Computed values

CuGaSe2 with 50% CuInSe2, doped with 10^15.7 cm⁻³ Zn, grown at 550 °C with anion share 1 and copper share 1 and 10^0 bar of hydrogen; VASP (PBEsol with hybrid band edges); log10 of the holes per cm³: 17.34; log10 of the compensating charge per cm³: 19.88; supersaturation: -0.981 eV
MgZnS2 [I-42d]; DD-RSH-CAM with spin-orbit coupling; calculated band gap: 4.79 eV
1.8 nm HfO$_{2}$ film on 0.7 nm SiO$_{2}$ with a top electrode of TiC, 3 C in the oxygen atomic layer and 4 Hf in the contact layer; our DFT code (PBE); threshold voltage: 0.478 V; log10 of the gate leakage: -4.80 A/cm²; channel charge: 3.18 10¹²/cm²; effective work function: 4.68 eV; work of separation: 8.61 J/m²
cubic DyHfGa$_{6}$ [Fm$\bar{3}$m]; DFT-r2SCAN; volume: 17.8 Å³ per atom
GeO2, doped with 10^20 cm⁻³ Al, grown at 700 °C with anion share 0.3 and 10^−4 bar of hydrogen; VASP (PBEsol) (remark: hydrogen from H2 or its compound with the anion, whichever gives it the lower chemical potential); Fermi level at 300 K: 0.0815 eV; log10 of the compensating charge per cm³: 19.63; supersaturation: 0.433 eV
tetragonal Rh$_{2}$AlH$_{2}$ [I4/mmm]; DFT-PBE; density: 8.18 g/cm³; energy above competing phases: 16 meV/atom; cohesive energy: 4.30 eV/atom; states at Fermi level: 0.32 per eV per atom
TiCoAs [Pnma]; DFT-r2SCAN; calculated band gap: 0.00 eV
Co2P [Fm-3m]; DFT-PBE; density: 7.21 g/cm³; energy above competing phases: -113 meV/atom; cohesive energy: 5.08 eV/atom; states at Fermi level: 0.50 per eV per atom; vs experiment: Co2P (Pnma): density 7.55 g/cm³ (theoretical density)
Pa [Fm-3m], (100) surface; DFT-r2SCAN; work function: 3.43 eV
monoclinic BaSeO$_{3}$ (barium selenite) [P2$_{1}$/m]; DFT-r2SCAN; magnetic moment: 0.00 μB per atom
tetragonal ThV$_{2}$Si$_{2}$ [I4/mmm]; DFT-r2SCAN; magnetic moment: 0.00 μB per atom
orthorhombic BiO(IO$_{3}$) (bismuth oxide iodate) [Pca2$_{1}$]; HSE06+D3; magnetic moment: 0.00 μB per atom
monoclinic Li$_{2}$TeO$_{4}$ (lithium tellurate) [P2$_{1}$/c]; DFT-r2SCAN; formation energy: -1.66 eV per atom
orthorhombic HfZr$_{2}$(010) surface [Cmcm]; DFT-r2SCAN; work function: 3.78 eV
Pb7PdI16 [P-1], no spin; rev-vdW-DF2; calculated band gap: 0.82 eV
half-Heusler ZrPdBi; r²SCAN+rVV10; formation energy: -0.48 eV per atom
cubic LiIrGa$_{2}$ [Fm$\bar{3}$m]; DFT-PBE; magnetic moment: 0.00 μB per atom
Ba3AlSnF5 [R3m]; DFT (LDA); formation energy: -3.14 eV per atom
TiRe (B$_{2}$) phase at Re richness 0.26; DFT-PBE; mean surface energy: 1.67 J/m²; mean surface stress: 0.0619 N/m
monoclinic Sr$_{2}$CuNiN$_{2}$ [P2$_{1}$/m]; DFT-r2SCAN; formation energy: -0.56 eV per atom
vacancy-ordered double perovskite cesium zirconium bromide [Fm$\bar{3}$m]; DFT-HSE06; calculated band gap: 3.84 eV; vs experiment: Cs2ZrBr6 (Fm-3m): optical gap 3.76 eV (nanostructure, UV-visible absorption onset)
hexagonal La$_{2}$Ni$_{2}$I [P$\bar{6}$m2]; DFT-r2SCAN; magnetic moment: 0.00 μB per atom
orthorhombic Sr$_{3}$Rh$_{8}$B$_{6}$ [Fmmm]; DFT-r2SCAN; density: 8.05 g/cm³; energy above competing phases: -2 meV/atom; cohesive energy: 5.69 eV/atom; states at Fermi level: 0.27 per eV per atom
triclinic NaHoCl$_{4}$ [P$\bar{1}$]; r²SCAN+rVV10 (remark: 4f moments left out); magnetic moment: 0.00 μB per atom